rVV10 run on CuSO4·5H2O in No. 2 finished: formation energy = -1.09 eV/atom [experimental value: formation enthalpy = -2279.7 kJ/mol for CuSO4(H2O)5]
r2SCAN+D3 run on θ-Fe4Al13 in C2/m finished: formation energy = -0.23 eV/atom
vdW-DF2 run on sillenite-type Bi12GeO20 finished: lattice constant a = 10.548 Å [experimental value: a = 10.146 Å (single crystal)]
DFT-PBEsol run on orthorhombic BeN2Si in No. 33 finished: volume = 8.3 Å³/atom [experimental value: volume = 8.36 Å³/atom (diffraction)]
LAK run on CsPbI2Br in Pnma, on the r2SCAN+rVV10 structure finished: calculated band gap = 2.32 eV
rev-vdW-DF2 run on FeV2O4 in Fd-3m finished: volume = 10.4 Å³/atom [experimental value: volume = 10.79 Å³/atom (diffraction)]
rev-vdW-DF2 run on B2 RuGa in Pm-3m finished: formation energy = -0.24 eV/atom [experimental value: formation enthalpy = -70.8 kJ/mol (powder, high-temperature direct synthesis calorimetry)]
DFT-PBE run on alpha-AsMn in No. 194 finished: formation energy = -0.21 eV/atom [experimental value: formation enthalpy = -14 kcal/mol (298 K)]
vdW-DF-cx run on cubic BaSnO3 in Pm-3m finished: elastic constant C33 = 285 GPa, elastic constant C44 = 96.4 GPa, elastic constant C66 = 96.4 GPa
HSEsol run on mullite-type Bi2Fe4O9 (remark: in its own antiferromagnetic order) finished: magnetic moment = 0.00 μB/atom
LAK run on PtSbY in No. 216 finished: lattice constant a = 6.666 Å [experimental value: a = 6.532 Å (powder)]
r2SCAN0 run on B2 RuZr in No. 221 finished: magnetic moment = 0.00 μB/atom
vdW-DF3-opt2 run on Zr3Al in Pm-3m finished: lattice constant a = 4.349 Å [experimental value: a = 4.372 Å (Cu3Au type)]
vdW-DF3-opt2 run on rock-salt CsF in Fm-3m finished: lattice constant a = 5.972 Å [experimental value: a = 6.014 Å (NaCl structure, 298 K)]
HSE06+D3 run on RbSb in No. 19 finished: calculated least direct gap = 1.22 eV [experimental value: band gap = 0.88 eV]
optB86b-vdW run on chalcopyrite AgGaTe2 finished: volume = 30.8 Å³/atom [experimental value: volume = 29.51 Å³/atom (diffraction)]
DFT-r2SCAN run on Mo2S3 in No. 11 finished: cohesive energy = 4.82 eV per atom
PBE0 run on β-Ga2O3 finished: static dielectric constant = 10.8 [experimental value: static permittivity = 10 (β, monoclinic)]
DFT-PBE run on zircon-type NdO4V finished: lattice constant a = 7.419 Å, lattice constant c = 6.459 Å [experimental value: a = 7.331, c = 6.436 Å (zircon, powder XRD Rietveld)]
DFT-r2SCAN run on MnPSe3 in No. 148 finished: formation energy = -0.51 eV/atom
HSE06+D3, on the crystal relaxed again in that run on trippkeite (As2CuO4) (remark: relaxed again to a volume 8% smaller than its ground state's) finished: bulk modulus = 41 GPa
DFT (LDA) run on K2FeGe3Se8 in P21 (remark: in its own antiferromagnetic order) finished: magnetic moment = 0.00 μB/atom
rev-vdW-DF2 run on half-Heusler NiSnTi in No. 216 finished: lattice constant a = 5.914 Å [experimental value: a = 5.93 Å (half-Heusler, MgAgAs type)]
DD-r2SCANH with spin-orbit coupling run on elpasolite BiCl6Cs2Na, using the r2SCAN-rVV10 relaxed structure finished: calculated band gap = 5.17 eV [experimental value: optical gap = 3.42 eV (UV-vis absorption)]
r2SCANh run on Se3Zr in No. 11, using the r2SCAN-rVV10 relaxed structure finished: calculated band gap = 1.10 eV [experimental value: optical gap = 1.25 eV (Se3Zr type)]
DFT (LDA) run on Fe5O12Tb3 in No. 230 (remark: 4f moments left out) finished: spin moment of Fe = 3.20 μB
DFT-PBE run on α-CoI2 in No. 164 finished: lattice constant a = 3.889 Å, lattice constant c = 7.382 Å [experimental value: a = 3.96, c = 6.65 Å (CdI2 type)]
SCAN run on half-Heusler IrMnSn finished: spin moment of Mn = 3.87 μB
DFT (LDA) run on Pt2B in P63/mmc finished: formation energy = -0.19 eV/atom
r2SCAN0 run on As2In2Sr in No. 194 finished: volume = 28.1 Å³/atom
DFT (LDA) run on CsCl-type CdTm in No. 221 finished: isotropic shear modulus = 30.7 GPa, isotropic Young's modulus = 81.3 GPa, isotropic Poisson's ratio = 0.324, elastic constant C11 = 95.8 GPa, elastic constant C12 = 67.3 GPa, elastic constant C13 = 67.3 GPa
SCAN run on AlB2-type B2Nb finished: formation energy = -0.72 eV/atom [experimental value: formation enthalpy = -251 kJ/mol (298 K)]